Task: estimate the DFT-PBE result for ordered In0.5Ga0.5Se (space group I222) (+2% biaxial strain in the (001) plane).
Answer: calculated energy band gap 0.19 eV

Q: What does SCAN give for CaSc2Si2O8 (space group P-3c1) (-2.4% biaxial strain in the (0001) plane)?
A: The calculated energy band gap is 5.13 eV.

Q: What does HSE06@PBE give for argutite (GeO2) (-4.5% uniaxial strain along [001], other dimensions held)?
A: The calculated energy band gap is 4.07 eV.
Experiment gives unstrained GeO2 (rutile, P42/mnm) a band gap of 4.68 eV (10 K, optical absorption).

Q: What does hybrid DFT (HSE06) give for B1 GaN (at 10 GPa)?
A: The calculated energy band gap is 2.20 eV.
Measurements on GaN (wurtzite, P63mc) at ambient pressure find a band gap of 3.4 eV (optical).

Task: estimate the hybrid DFT (HSE06) result for Zn2In2S5 (space group P-3m1) (on the lattice of Zn2Ga2S5).
Answer: calculated energy band gap 0.55 eV
Experiment gives unstrained Zn2In2S5 (hexagonal) an optical gap of 2.5 eV (300 K, fundamental absorption edge).

Task: estimate the SCAN result for Ta2NbSi6 (space group C222).
Answer: calculated energy band gap 0.00 eV

Q: What does DFT (LDA) give for Ti6AlSiC4 (space group P-6m2) (+1% biaxial strain in the (0001) plane)?
A: The calculated energy band gap is 0.00 eV.

Q: What does DFT-PBEsol give for BaSrSnTiO6 (space group Pmmm)?
A: The calculated energy band gap is 2.69 eV.